First-principles data

[optB88-vdW] MoS8Sn2W (#25), Al substituting for Sn (site 1 of 2), 1 out of 4: density of states N(E) averaged over approximately E_F ± 0.4 eV = 0.378 states/eV per atom
[GGA-PBEsol] β-MnO2 (P42/mnm): density of states N(E) averaged over approximately E_F ± 0.4 eV = 0.276 states/eV per atom, maximum local spin moment = 2.424 Bohr magnetons; vs lab value: ordered moment = 2.34 μB (rutile, for Mn, neutron scattering)